Calculated properties

compound; space group; case; functional; remark; result; experiment
MgCaSeTe; R3m; -; DFT (PBE); -; lowest zone-center optical phonon frequency (negative if imaginary) 88.24 cm-1; -
VMoS₂Se₂; P3m1; (0001) biaxial strain, ε = -3%; PBE+D3(BJ); doubtful: the average over energy may be far from the value at the Fermi level itself, and can even change the other way; "DOS near E_F (about ±0.2 eV) 0.309 states/eV per atom; electron spin polarization in an energy window around E_F -13.24 %"; -
Zn₅HgSe₆; Pm; (001) biaxial strain, ε = +2%; DFT (PBEsol); -; volume 24.0 Å³/atom; -
Sb2Te3; R-3m; -3% biaxial strain in the (0001) plane; r2SCAN+rVV10; -; volume 32.0 Å³/atom; unstrained Sb2Te3 (R-3m): volume = 31.97 Å³/atom (302 K, diffraction)